Calculated properties

orthorhombic Na7(HPO4)2(PO4) (Pmn21) was studied in DFT (r2SCAN), where its r2SCAN electronic dielectric constant equals 2.13.

TlZnMoO4(OH) (Pnma) was studied in DFT (r2SCAN), where its r2SCAN electronic dielectric constant equals 4.14.

Within DFT (r2SCAN), NaTaO3 (R3c) is found to have a high-frequency dielectric constant of 4.60, a frequency of the lowest Γ-point optical mode of 78 cm-1, a wavenumber of the highest vibrational mode at the Brillouin zone center with TO–LO splitting of 953 cm-1 and an average polar-mode frequency ⟨ω⟩ of 108 cm-1.

Within hybrid DFT (HSE06), Pb2InTaO6 (R3) is found to have a net magnetic moment μ of 0.00 Bohr magnetons per atom.

Within r2SCAN+rVV10, TlAuCl4 (C2/m) is found to have an εs of 7.8.

Within r2SCAN+D4, monoclinic SbAsOSe2 (P21/c) is found to have a smallest separation ΔE_min to the next band for near-edge hole states of 0.00 eV, an effective hole mass mh* along the direction of smallest mass of 0.67 m0, a mh* along the heaviest direction of 2.60 m0, an energy separation to the next band at the valence band maximum of 0.04 eV, a mean in-plane effective mass of holes mh* of 0.70 m0 and a splitting between the spin-up and spin-down conduction band minima of 0.00 eV.

Within DFT (r2SCAN), trigonal CsTaO2(OH)2 (P31m) is found to have an E_f of -2.15 eV per atom.

Within isotropic Eliashberg theory in PBEsol, trigonal Li3Cu2Al (P-3m1) is found to have an isotropic Eliashberg Tc of 0.8 K.

rhombohedral Rb2Na2BeP2 (R-3m) (gap: HSE06, wavelength: 589, thickness: 500) was studied in r2SCAN with independent particles and HSE06's gap, at 589 nm, where its index of refraction at 589 nm equals 2.54 and its birefringence at 589 nm equals 0.402.

monoclinic LiMg3GaO5 (Cm) was studied in an optimally tuned hybrid (PBE-based), where its SR exact-exchange weight from optimal tuning equals 31.6 % and its spread Ω of the Wannier function used in the optimal tuning equals 0.90 Å².

tetragonal CuAlGeSiAs4 (I-4) was studied in DFT (r2SCAN), where its D_calc equals 4.72 g/cm^3, its E_hull (compound itself excluded from the hull) equals 4 meV per atom and its cohesion energy equals 3.66 eV per atom.

LiCaBi (Pnma) was studied in a calculation of effective masses (r2SCAN on HSE06+D3's structure, without spin-orbit coupling), where its effective hole mass mh* along the direction of smallest mass equals 0.10 m0, its mh* along the heaviest direction equals 0.62 m0, its energy separation to the next band at the valence band maximum equals 0.25 eV, its smallest vertical gap to the next band up among states near the conduction band edge equals 0.00 eV, its smallest separation ΔE_min to the next band for near-edge hole states equals 0.20 eV and its average effective mass of the heavier carrier (r2SCAN) equals 0.48 m0.

hexagonal TlScSe2 (P63/mmc) was studied in hybrid DFT (HSE06), where its calculated smallest valence-to-conduction band separation at the same k-point equals 2.25 eV.

Within DFT (PBEsol), tetragonal Cu3Tl2In2Ga8 (I4/mmm) is found to have an E_f of -0.04 eV per atom.

Within an independent-particle absorption spectrum (r2SCAN+rVV10, shifted to HSE06's gap), tetragonal K2HgSe2 (I4/mmm) is found to have an independent-particle electronic dielectric constant of 3.89, a long-wavelength birefringence in the independent-particle approximation of 0.566, an independent-particle refractive index in the long-wavelength limit of 1.97, a variation of the optical absorption onset with polarisation of 0.33 eV and a calculated blueshift of the optical absorption onset from the electronic band gap of 0.61 eV.

Within DFT (r2SCAN), tetragonal Zn4PtO5 (P42/mmc) is found to have an E_f of -1.37 eV per atom.

Within DFT (PBEsol), orthorhombic TlCu3Te3 (Immm) is found to have an average linear CTE at 300 K from full quasi-harmonic PBEsol calculations of 30.4 ppm/K, a PBEsol percentage of the other modes' thermal expansion cancelled at 300 K by phonons that stiffen on expansion of 0.0 % and a PBEsol adiabatic pressure derivative of temperature (∂T/∂p)_S at 300 K of 13.1 K/GPa.

monoclinic Pb2(CN2)S (C2/m) was studied in r2SCAN+rVV10, where its net magnetic moment μ equals 0.00 Bohr magnetons per atom.

Within DFT (r2SCAN), CaTiGeO5 (P21/c) is found to have a net magnetic moment μ of 0.00 Bohr magnetons per atom.

triclinic Li2Bi2SiTe5 (P1) was studied in r2SCAN+D4, where its E_f equals -0.40 eV per atom.

Within hybrid DFT (HSE06), orthorhombic BeGeN2 (Pmc21) is found to have a calculated electronic band gap of 4.86 eV. When it is measured, the band gap is 4.9 eV (powder, diffuse reflectance).

Within DFT (PBEsol), Ni3InPbS2 (R-3m) is found to have a net magnetic moment μ of 0.00 Bohr magnetons per atom.

Within PBEsol, an upper bound, rhombohedral Pb2DyTaO6 (R3) is found to have a potential well depth ΔE of the polar state of 7.9 meV per atom and a polarization switching barrier of 7.9 meV per atom.

Within r2SCAN+rVV10, hexagonal Zn4TeCl6 (P63mc) is found to have a mean atomic volume of 31.5 A^3/atom.

cubic LiPdCd2 (Fm-3m) (wavelength: 633, thickness: 10) was studied in PBEsol, from the optical spectrum, where its Drude plasma frequency equals 7.95 eV.

Within r2SCAN+D4, monoclinic BiHgO2Br (P21/m) is found to have a net magnetic moment μ of 0.00 Bohr magnetons per atom.

Within r2SCAN, averaged at 300 K, orthorhombic mercury(I) molybdate (Hg2MoO4) (Cmcm) is found to have a mean hole effective mass mh* of 0.98 m0.

Within r2SCAN+rVV10, tetragonal Pb2ThO4 (I4/mmm) (remark: without LO-TO splitting) is found to have a highest optical phonon frequency at Γ of 537 cm-1.

K2AgBi (Cmcm) was studied in hybrid DFT (HSE06), where its calculated smallest valence-to-conduction band separation at the same k-point equals 1.65 eV.

Within an independent-particle absorption spectrum (r2SCAN+rVV10, shifted to HSE06's gap), tetragonal Na2ZnNCl (P4/mmm) is found to have a birefringence at 589 nm of 0.372, an index of refraction at 589 nm of 1.99 and a calculated blueshift of the optical absorption onset from the electronic band gap of 1.29 eV.

Within DFT (r2SCAN), γ-ZrH (P42/mmc) is found to have a net magnetic moment μ of 0.00 Bohr magnetons per atom.

Within DFT (r2SCAN), monoclinic K3(NO2)2I (C2/m) is found to have a calculated smallest valence-to-conduction band separation at the same k-point of 2.91 eV.